First-principles data

ordered Ga0.5Al1.5O3 (space group R3, rhombohedral), [0001] axis strained uniaxially by -2% / MACE-MPA-0 (machine-learned potential) / volume 9 Å3/atom
rock-salt SiC (space group Fm-3m) / rev-vdW-DF2 / volume 8 Å3/atom [expt.: SiC (R3m): volume = 10.36 Å³/atom (diffraction)]
W4CS (space group I-4m2, tetragonal) / DFT (PBE) / volume 14 Å3/atom
HfZrTiN3 (space group P3m1, trigonal), -1.5% isotropic strain within the (0001) plane / DFT (PBEsol) / volume 11 Å3/atom
PtNiSi4 (space group R-3m, rhombohedral), at 2.5 gigapascals / r2SCAN meta-GGA / volume 14 Å3/atom
ReMoO6 (space group Imma, orthorhombic), at 4.5 gigapascals / r2SCAN meta-GGA / volume 13 Å3/atom
TiO2(B) (space group C2/m), -3% biaxial strain in the (001) plane / Buckingham (force field) / volume 11 Å3/atom [expt.: unstrained TiO2 (P42/mnm): volume = 10.38 Å³/atom (diffraction)]
LiAsSe2 (space group C2/m, monoclinic) / DFT (PBEsol) / volume 21 Å3/atom [expt.: LiAsSe2 (Cc): volume = 21.74 Å³/atom (100 K, diffraction)]